DFT results

compound  symmetry  experiment  theory  remark  result
ErCl3  C2/m  -  vdW-DF3-opt2  4f levels left out  calculated minimum direct band gap 4.63 eV
monoclinic gold monoselenide (AuSe)  C2/m, #12  formation enthalpy -7.95 kJ/mol (powder, 298.15 K, Knudsen effusion vapour pressure)  DFT-r2SCAN  -  enthalpy of formation -0.1 eV per atom